formula & space group & case & method & remark & result & lab value \\
\hline
MoSSe & P-6m2 & -0.8% biaxial strain in the (0001) plane & PBE+D3(BJ) & - & softest optical mode frequency at q = 0 (negative if unstable) 34.80 cm⁻¹ & - \\
NiPt₂Fe & P4/mmm & +3% biaxial strain in the (110) plane & MACE-MPA-0 (machine-learned potential) & - & strain energy 27.41 meV/atom; average in-plane stress (σ_xx + σ_yy)/2 (tensile > 0) 10.52 GPa & - \\
GaH₂F & P4/mmm & - & PW91 & without LO-TO splitting & top zone-centre optical mode 1653 cm⁻¹ & - \\
Ga₂PAs & Pmn2₁ & +1% biaxial strain in the (001) plane & PBEsol+D3 & - & CBM effective mass 0.07 m0 & - \\
Bi₂Sb₂Se₃Te₃ & R3m & - & r2SCAN & doubtful: it includes the strain energy of another functional's geometry & formation enthalpy -0.28 eV per atom & - \\
AlGaO₃ & R32 & +0.5% biaxial strain in the (0001) plane & PET-OMAD-S (machine-learned potential) & - & volume per atom 9.2 Å³/atom & - \\
r-BN & R3m & - & r²SCAN+rVV10 & - & volume per atom 8.8 Å³/atom & BN (F-43m): volume = 5.91 Å³/atom (diffraction) \\
PbTa₃S₆ & P6₃/mcm & - & PBE & - & formation enthalpy -1.08 eV per atom & - \\